We ran rev-vdW-DF2 on Cs$_3$Nb$_2$AsSe$_{11}$ in Cc, No. 9 and found that its energy of formation is -0.8 eV/atom.

We ran vdW-DF-cx on Nb$_2$SnC MAX phase and found that its energy of formation is -0.5 eV/atom.

In the lab, BiOBr (P4/nmm) shows a volume of 20.64 Å³/atom (diffraction). We ran BLYP on tetragonal BiOBr in P4/nmm, No. 129 (remark: it relaxed far from the starting structure) and found that its volume is 36 Å³/atom.

As measured, CsPbI2Br (P21/m) has a volume of 48.16 Å³/atom (295 K, diffraction). We ran MS2 on CsPbI$_2$Br in Pnma, No. 62 and found that its volume is 45 Å³/atom.